DFT results

| Formula | Symmetry | Case | Theory | Remark | Result | observed |
|---|---|---|---|---|---|---|
| rock-salt ZrN | - | - | LDA | - | calculated energy gap 0.00 eV | band gap = 0 eV (a metal, no gap) |
| Ni3Zn3GaSb | Amm2 | - | PBEsol | - | mean atomic volume 13.5 Å³/atom | - |
| HfMoCN | R3m | - | PBE | - | average DOS within approximately ±0.2 eV of the Fermi level 0.511 states/eV per atom | - |
| YSbSe3 | Immm | - | PBE | - | ΔEf -0.79 eV per atom | - |
| Cu4Sc3GaO8 | P-3m1 | - | BLYP+U | - | electron band mass 0.58 m_0 | - |
| ordered W0.75Mo0.25O3 | P4mm | - | PET-OMat-S (machine-learned potential) | - | mean atomic volume 14.3 Å³/atom | - |
| Sc2InN3 | P-3m1 | +1% [0001] uniaxial strain | HSE06 | - | calculated energy gap 2.08 eV | - |
| cubic double perovskite Sr2CdWO6 | Fm-3m | - | LDA | doubtful: it includes the strain energy of another functional's geometry | ΔEf -2.78 eV per atom | - |
| ordered Sn0.5Si1.5GeC | Pmm2 | +1.5% [010] uniaxial strain | PET-OMAD-S (machine-learned potential) | doubtful: it relaxed to a cell whose proportions differ from the given one's by over 8% | ΔE vs. the undeformed cell 0.912 meV per atom; uniaxial stress (tension positive) 1.197 GPa | - |
| YScO3 | P3m1 | - | PBEsol | - | mean atomic volume 12.1 Å³/atom | - |
| TiTaAl2 | C2/m | +1.5% [010] uniaxial strain | MACE-MPA-0 (machine-learned potential) | - | mean atomic volume 16.4 Å³/atom | - |
| SnTe | P63/mmc | relaxed from the NiAs structure type | r2SCAN | - | bulk modulus 40 GPa | SnTe (Fm-3m): bulk modulus = 37.8 GPa (isotropic average of measured elastic constants) |
| Pt3Se4Te2 | P-3m1 | - | LDA | doubtful | average DOS within approximately ±0.2 eV of the Fermi level 0.316 states/eV per atom | - |
| FeNiB | Ima2 | - | TPSS | - | average DOS within approximately ±0.2 eV of the Fermi level 0.644 states/eV per atom; spin polarization around the Fermi energy -43.22 %; max. atomic spin moment ms 2.136 μB | - |
| Pb2AlNbO6 | P4/mmm | (001) plane strained biaxially by +1.5%, remaining dimensions unchanged | LDA | - | mean nearest-neighbour (NN) spacing 2.082 Å; shortest center-to-vertex distance in the Al coordination polyhedron 1.901 Å; longest Al bond length in the first coordination shell 1.987 Å | - |
| hcp Cd | P63/mmc | external pressure of 6 GPa | r2SCAN | - | lowest Γ-point phonon frequency excluding acoustic modes (imaginary reported as negative) 52.40 cm-1 | - |
| ordered In0.875Al0.125As | Pmm2 | - | PET-OMAD-S (machine-learned potential) | - | mean atomic volume 27.5 Å³/atom | - |
| NbV3O8 | Cm | collinear AFM, moments changing sign from one (010) plane to the next | r2SCAN | - | mean atomic volume 12.0 Å³/atom | - |
| MnFeNi4O8 | F-43m | - | PBE+U | - | mean atomic volume 10.5 Å³/atom | - |
| Bi5SbSe4Te5 | P3m1 | - | r2SCAN+D3(BJ) | - | ΔEf -0.30 eV per atom | - |
| CuRhAl | Pmmm | - | PBEsol | - | average DOS within approximately ±0.2 eV of the Fermi level 0.382 states/eV per atom; Fermi velocity averaged over the Fermi surface 7.066 10⁵ m/s; G_Hill 53.25 GPa; E_VRH 141.7 GPa; ν (Hill average) 0.330; longitudinal sound speed in the polycrystalline material 5.555 km/s | - |
| Zr2AgNi | P4/mmm | - | PBEsol | - | θD^el 255.0 K | - |
| hawleyite (CdS) | - | - | Stillinger-Weber (force field) | - | energy relative to wurtzite 0.00 meV per atom | - |
| Sc3AlN4 | P-43m | -0.75% uniaxial strain along [110] | SevenNet-0+D3(BJ) (machine-learned potential) | - | lowest Γ-point phonon frequency excluding acoustic modes (imaginary reported as negative) 209.9 cm-1 | - |